{"compound": "silicon mononitride (SiN)", "space_group": "Pnnm", "method": "MS0", "average volume per atom [Å³ per atom]": 12}
{"compound": "KSbTe2", "space_group": "R3m", "method": "PET-MAD-S 1.6 (machine-learned potential)", "average volume per atom [Å³ per atom]": 36}
{"compound": "ScHfRh2", "space_group": "Fm-3m", "method": "PBEsol", "average volume per atom [Å³ per atom]": 17}
{"compound": "CdSnAsSb", "space_group": "R3m", "method": "BLYP", "average volume per atom [Å³ per atom]": 35}
{"compound": "TiNi2", "space_group": "Fd-3m", "method": "MS1", "average volume per atom [Å³ per atom]": 12}
{"compound": "InAl3PSb3", "space_group": "R3m", "system": "-2% uniaxial strain along [11-20]", "method": "LDA", "average volume per atom [Å³ per atom]": 28}
{"compound": "ScIr3B2", "space_group": "P6/mmm", "method": "r2SCAN", "average volume per atom [Å³ per atom]": 13}
{"compound": "ordered Hf0.5Zr0.5Ge", "space_group": "Pm", "method": "r2SCAN", "average volume per atom [Å³ per atom]": 18}
{"compound": "YHfP2", "space_group": "C2/m", "method": "PET-MAD-S 1.6 (machine-learned potential)", "average volume per atom [Å³ per atom]": 20}
{"compound": "ZrNbTi2Ge2", "space_group": "I4mm", "method": "HSE06", "average volume per atom [Å³ per atom]": 17}
{"compound": "Mg2InGa", "space_group": "P4/mmm", "method": "r2SCAN", "average volume per atom [Å³ per atom]": 21}
{"compound": "Heusler MnCo2Si", "space_group": "Fm-3m", "method": "PBEsol", "average volume per atom [Å³ per atom]": 11, "measured": "volume 11.09 Å³/atom (diffraction)"}